Simulation summary

Calculations on V5Te4 in I4/m, no. 87 ([001]–[110] shear strain: +0.75%) with PBEsol yield a density of states within about 0.2 eV of the Fermi level of 0.680 states/eV per atom, a spin polarisation near the Fermi level of -5.59 %, a largest spin moment on one atom of 0.107 μB, an energy relative to the unstrained cell of 0.146 meV/atom and a shear stress of 0.328 GPa.
With LDA (VWN), we obtain for Hg2CuTi-type Ti2FeGa a density of states within about 0.2 eV of the Fermi level of 1.665 states/eV per atom and a mean Fermi velocity of 1.522 10⁵ m/s.
With PBEsol, we obtain for LaIrPdSb2 in P4/nmm (-3% uniaxial strain along [001]) a density of states within about 0.2 eV of the Fermi level of 0.430 states/eV per atom, an energy relative to the unstrained cell of 5.833 meV/atom and a uniaxial stress, positive in tension of -2.414 GPa.
Calculations on Mo6IrRh in Pm-3, no. 200 with r2SCAN+SOC yield a density of states within about 0.2 eV of the Fermi level of 1.164 states/eV per atom.
With AM05, we obtain for YB6 in Pm-3m, no. 221 (under uniaxial strain of +3% in the [111] direction) a density of states within about 0.2 eV of the Fermi level of 0.119 states/eV per atom.
In experiments on unstrained Co2B (I4/mcm), the ordered moment is 0.764 μB (for Co, saturation magnetization). Calculations on Co2B in I4/mcm (+1% uniaxial strain along [110], other dimensions held) with PBEsol yield a density of states within about 0.2 eV of the Fermi level of 1.069 states/eV per atom, a spin polarisation near the Fermi level of -49.82 %, a largest spin moment on one atom of 0.982 μB, an energy relative to the unstrained cell of 1.252 meV/atom and a uniaxial stress, positive in tension of 4.452 GPa.
With HSE06, we obtain for TaHfW2 in Fm-3m a density of states within about 0.2 eV of the Fermi level of 0.870 states/eV per atom and a mean Fermi velocity of 7.138 10⁵ m/s.
Calculations on Mg4In3Sn in P4/mmm, no. 123 (using the Mg4In3Ga cell parameters) with MS1 (remark: doubtful) yield a density of states within about 0.2 eV of the Fermi level of 0.380 states/eV per atom.